Computed values

## Zr2GaBi (Amm2)
DFT-LDA results
volume: 21.0 Å³/atom

## ordered In0.25Ga0.75N (P3m1, #156)
GGA-PBE results
calculated smallest direct gap: 0.728 eV
measured: In0.25Ga0.75N (alloy, P63mc): band gap 2.55 eV (film, 105 nm, 295 K, optical transmission)

## ordered Ga0.5Al0.5P (P3m1, #156)
PET-MAD-S 1.6 (machine-learned potential) results
elastic constant C44: 40.28 GPa
Poisson's ratio (Hill average): 0.248
Vickers hardness (empirical estimate): 7.395 GPa
longitudinal speed of sound in a polycrystal: 6.731 km/s
transverse speed of sound in a polycrystal: 3.898 km/s
elastic Debye temperature: 471.1 K

## ordered Cd0.125Hg0.125Zn0.75S (P3m1, #156)
GGA-PBE results
hole mass (harmonic mean over directions): 0.478 m_e

## Co2PtNi5 (P4/mmm)
SevenNet-l3i5 (machine-learned potential) results
lowest optical phonon at the zone centre (negative if imaginary): 112.7 cm⁻¹

## ordered InP0.2As0.8 (R3m, #160), +1.12% [11-20]/[1-100] shear strain
PET-OMAD-S (machine-learned potential) results
energy relative to the unstrained cell: 0.337 meV/atom
shear stress: 0.337 GPa

## cubic CdF3Rb
GGA-PBEsol results
density: 4.932 g/cm³
mean distance to the nearest neighbour: 2.388 Å
lattice constant a: 4.411 Å
mean distance from the Cd site to its 6 nearest neighbours: 2.205 Å
measured: density 4.971 g/cm³ (perovskite (cubic), 298 K, X-ray), a = 4.399 Å (cubic perovskite)

## InSbSeTe2, sheet, +1% biaxial strain in its plane
HSEsol results
remark: doubtful
electron affinity: 4.90 eV

## Ga2NiO6Sn (P-6m2, #187)
optB88-vdW results
volume: 11.7 Å³/atom

## NiPtSi2 (Pmc21, #26), -3.6% [010] uniaxial strain, lateral dimensions fixed
PET-OMAD-S (machine-learned potential) results
energy relative to the unstrained cell: 15.07 meV/atom
uniaxial stress, positive in tension: -10.49 GPa

## ordered W0.4Mo0.6N (P-6m2, #187), uniaxially strained by +1.6% along [0001]
MACE-MPA-0 (machine-learned potential) results
volume: 10.0 Å³/atom

## SrNi2GaSi (I4mm), on the lattice of BaNi2GaSi
GGA-PBE results
density of states within about 0.2 eV of the Fermi level: 0.586 states/eV per atom